Computed values

crystal; space group; case; method; remark; calculated bandgap [eV]; observed
paraelectric barium monoaluminate; -; +2.4% equibiaxial strain in (0001); HSE06; -; 5.36; unstrained BaAl2O4 (P63): band gap = 5.8 eV (approximate)
Pb2Ru2Sr; I4/mmm, No. 139; -; HSE06; -; 0.00; -
Np2KS6; Immm, No. 71; -; HSE06; -; 0.00; -
β-oxygen (O); -; -; SCAN0; doubtful: the cells may be in different spin or electronic states, so their differences needn't come from the stated change; 6.17; -
VSe (vanadium monoselenide); P63/mmc, No. 194; -2% equibiaxial strain in (0001); PBEsol+DMFT; not the ground state; 0.61; -
TiZr2HfO8; C222, No. 21; -1.5% equibiaxial strain in (010); WC; -; 3.23; -
TaSc2C2; C2/c, No. 15; -1% equibiaxial strain in (001); HISS+SOC; -; 0.00; -
Ru2As3Bi; Pm, No. 6; -; HSE12; -; 0.63; -
Ga2SrTe4; Cccm, No. 66; -; HSE06@PBE; -; 1.09; Ga2SrTe4 (I4/mcm): band gap = 0.93 eV (powder, 295 K, diffuse reflectance)
Ge4SnSe2Te3; R3m, No. 160; -; PBEsol; -; 0.20; -
1T-TaTe2; P-3m1; -; HSE06+D3(BJ); -; 0.00; TaTe2 (C2/m): band gap = 0 eV (metallic, no gap)
RbCsH2Cl4; I422, No. 97; 1 GPa; LDA; -; 5.12; -
Ga2SbAs; Imm2, No. 44; -; r2SCAN; doubtful: a label or description may not fit the structure that was computed; 0.00; GaAs0.5Sb0.5 (alloy, F-43m): band gap = 0.81 eV
rhombohedral antimony(III) telluride; R-3m, No. 166; under +3.38% shear between [1-100] and [0001]; rev-vdW-DF2; -; 0.00; unstrained Sb2Te3 (rhombohedral, R-3m): band gap = 0.3 eV
orthorhombic antiperovskite Sr3SiO; -; -; HSE06; -; 0.84; band gap = 0.84 eV (powder, diffuse reflectance)
Sn5Se4Te; Immm, No. 71; -; MS1; -; 0.00; SnSe0.8Te0.2 (alloy, Pnma): optical gap = 0.6 eV (298 K, Te content approximately 20%, near solubility limit)
Sb6TeO12; R-3, No. 148; -; MS2; -; 2.95; -
c-hafnium(IV) nitride; -; uniaxial strain ε = -2.4% along [111]; HSE06; -; 1.95; unstrained Hf3N4 (cubic (c-Hf3N4), I-43d): band gap = 1.8 eV
W3V; Immm, No. 71; -2.4% equibiaxial strain in (010), other strain components zero; PBEsol; -; 0.00; -
Cu2NiIr; C2/m, No. 12; +1% equibiaxial strain in (100); HSE12s+SOC; -; 0.00; -
Hg2Cd3Se4Te; Imm2; +2% biaxial strain in the (100) plane; SOGGA11; -; 0.64; -
KTaO2; R3m; -; DD-r2SCANH; -; 2.42; -
Sn4Cu; P3121, No. 152; -; optB88-vdW; -; 0.00; -
CaGa4O7; C2/c; +4.5% shear strain between [100] and [010]; HSE06; doubtful: the cell may not be fully relaxed; 4.43; -